Calculated properties

crystal & symmetry & method & formation enthalpy [eV per atom] & lab value \\
\hline
S$_{2}$SeSnTl$_{2}$ & C2/m & DFT-r2SCAN & -0.5 & - \\
Ge$_{10}$Sc$_{11}$ & I4/mmm & r2SCAN+rVV10 & -0.9 & - \\
AgCoSc$_{2}$Sn$_{2}$ & Pmc2$_{1}$ & r2SCAN+rVV10 & -0.4 & - \\
As$_{3}$GaGeZn & Cm & r2SCAN+rVV10 & -0.3 & - \\
breithauptite (NiSb) & - & DFT-r2SCAN & -0.2 & formation enthalpy -70.61 kJ/mol, or -0.3659 eV/atom (powder, 298 K, high-temperature direct synthesis calorimetry) \\
ordered AuIn$_{0.5}$Al$_{0.5}$O$_{2}$ & P-3m1 & DFT-r2SCAN & -1.5 & - \\
AsRuTe & P2$_{1}$/c & r2SCAN+rVV10 & -0.5 & - \\
Ag$_{24}$AsO$_{32}$P$_{7}$ & I23 & r2SCANh & -1.2 & - \\
rock-salt KCl & Fm-3m & DFT-r2SCAN & -2.2 & formation enthalpy -435.9 kJ/mol (sylvite, 298 K) \\
Ga$_{3}$Zr$_{5}$ & I4/mcm & DFT-r2SCAN & -0.6 & - \\
S$_{2}$TeZn$_{3}$ & Cmc2$_{1}$ & r2SCAN+rVV10 & -0.8 & - \\
GaO$_{4}$Pt & Cmmm & DFT-r2SCAN & -1.1 & - \\